Calculated properties

WGeSi in P4/mmm, #123, Zn replacing Si (ZnSi), dopant: Zn, 12.5% by PBEsol => lattice constant a 3.251 Å, lattice constant c 8.067 Å, mean distance from the doped site to its 10 nearest neighbours 2.665 Å, change in volume per atom 0.469 %
Sr2MgReO6 in Fm-3m, #225, S replacing O (SO), on 1 of 24 sublattice sites by SevenNet-l3i5 (machine-learned potential) => substitution energy 3.58 eV
CuInSe2 in Pmn21, #31, (100) surface plane, slab thickness = 6.2 Å by PBE+D3 (remark: doubtful: it includes the strain energy of another functional's geometry) => surface energy 0.58 J/m²
BiSbTe3 in P2/m, #10, atomically thin sheet, 2-layer slab by PBE+D3(BJ) => mean distance to the nearest neighbour 3.043 Å, height between the outermost atoms 17.62 Å, mean spacing of the layers 10.11 Å
4H-Ge, (0001) surface plane, H-terminated 13.2 Å slab by HSE06 => calculated smallest direct gap 0.948 eV
CdCl2 in R-3m, #166, atomically thin sheet, 2-layer slab by HSE06@PBE => electron affinity 3.82 eV
SnBeS2 in Cm, #8, atomically thin sheet, 2-layer slab by LDA => calculated smallest direct gap 2.311 eV
Al3BN4, sheet by PBEsol (remark: doubtful: the cell and its end members may not have kept one structure) => energy of mixing from BN and AlN as such sheets 191.4 meV/atom
NiCu2 in Fm-3m, #225, (110) surface plane, slab thickness = 11.3 Å by PBEsol => work function 4.89 eV
Cs3HBr2 in P-6m2, (11-20) surface, 7.3 Å film by PBE => calculated smallest direct gap 2.224 eV
Ce2ZrS6 in P-3m1, #164, Y replacing Ce (YCe), on 1 of 8 sublattice sites by PBEsol => calculated gap between filled and empty levels 0.000 eV
normal spinel Mg2TiO4, neutral Ti-site vacancy (VTi), 28-atom supercell, referenced to the pure elements by PBE => formation energy 15.60 eV
InSbSe3 in R3m, #160, atomically thin sheet, 2-layer slab by PBE+D3(BJ) => mean distance to the nearest neighbour 2.766 Å, height between the outermost atoms 15.85 Å, mean spacing of the layers 9.276 Å
Pb2SnSe2Te in I4/mmm, (110) surface, 9.2 Å film by PBE (remark: doubtful: it includes the strain energy of another functional's geometry) => surface energy 0.20 J/m²
orthorhombic GeS in Pnma, sheet, 3 layers by HSE06@PBE => calculated band gap 1.94 eV; vs measured: GeS (Pnma): band gap 1.6 eV (nanostructure, 60 layers, absorption edge)
beta-MnO2 in P42/mnm, #136, Sn replacing Mn (SnMn), on 1 of 8 sublattice sites by PBE (remark: doubtful: it includes the strain energy of another functional's geometry) => substitution energy 1.74 eV